Calculated properties

According to DFT-r2SCAN, WMoCr (Amm2) has a DOS at EF with SOC of 0.44 per eV per atom.
At the r2SCAN+rVV10 level, tetragonal rubidium hexabromotellurate shows a calculated energy band gap of 2.13 eV. Experiment gives Rb2TeBr6 (Fm-3m) an optical gap of 2.07 eV (powder, UV-visible absorption edge).
At the r2SCAN+rVV10 level, Na3In3USe8 (R-3m) shows a nearest-neighbour In–Se distance of 2.75 Å, a nearest-neighbour U–Se distance of 2.86 Å and a nearest-neighbour Na–Se distance of 2.99 Å.
At the DFT-r2SCAN level, V3CSe3 (P21/m) shows a density of electronic states at εF of 0.28 per eV per atom.
At the DFT-r2SCAN level, Ti₄Ni₁₅Ga (P4/mmm) shows a N_3d(EF) of Ti in states/(eV·Ti atom) of 0.092, a N_3d(EF) of Ni in states/(eV·Ni atom) of 0.30, a N_4s(EF) of Ga in states/(eV·Ga atom) of 0.015 and a N_4p(EF) of Ga in states/(eV·Ga atom) of 0.078.
According to DFT-HSE06, NaUI4Cl2 (C2) has a highest U on-site moment magnitude within atom-centered spheres of 1.22 μ_B.
According to DFT-HSE06, Fr₂PtH₄ (I4/mmm) has a calculated energy band gap of 3.20 eV.
According to DFT-r2SCAN, elpasolite-type K₂NaGaF₆ has a K 3p electron count per atom (filled states) of 6.0, a DOS-weighted average of E − E_VBM over occupied K 3p states of -9.39 eV, a Ga 4s electron count per atom (filled states) of 0.4, a DOS-weighted average of E − E_VBM over occupied Ga 4s states of -4.42 eV, a Ga 4p electron count per atom (filled states) of 0.6 and a DOS-weighted average of E − E_VBM over occupied Ga 4p states of -2.53 eV.